CeNi₄Cd intermetallic (F4̄3m, #216) (uniaxial [001] strain of +0.75%) was studied in DFT (PBE), where its volume per atom equals 15 A^3/atom. As measured, unstrained CeNi4Cd (F-43m) has a volume of 14.72 Å³/atom (diffraction).